Calculated properties

compound, space group, system, observed, functional, result
Fe4KSe4, Amm2, compare: mixture, -, PBEsol against the same mixture, ΔE vs. competing-phase mixture (PBEsol) 48 meV per atom
chalcostibite CuSbS2, Pnma, -, "formation enthalpy -119 kJ/mol (298 K, EMF)", HSEsol, E_form -0.3 eV/atom
rubidium stannate, Cmcm, -, -, r2SCAN+rVV10, E_form -1.8 eV/atom
ThTi2O6, C2/m, -, -, DFT-HSE06, theoretical VBM–CBM gap 4.7 eV
C4La, Pbam, -, -, DFT-PBE, E_form 0.1 eV/atom
Be2N4WZn, P-42m, -, -, DFT-r2SCAN, theoretical density 6.76 g/cm³; ΔE vs. competing phases 67 meV per atom; cohesive energy per atom 5.25 eV/atom
B4CaLuRu2, Pmc21, -, -, DFT-r2SCAN, theoretical VBM–CBM gap 0.0 eV
Mn4Na3O8, C2/m, -, -, DFT-PBE, net magnetic moment μ 0.1 μB per atom
B2F8LiNa, Ima2, -, -, r2SCAN0, E_form -3.3 eV/atom
zinc tantalate, P21/c, -, -, DFT-r2SCAN, net magnetic moment μ 0.0 μB per atom
Ba4Bi2O, I4/mmm, -, -, DFT-PBE, E_form -1.5 eV/atom
α-gallium(III) fluoride, -, -, "volume 11.77 Å³/atom (293 K, diffraction)", DFT-PBE, volume per atom 13 Å³/atom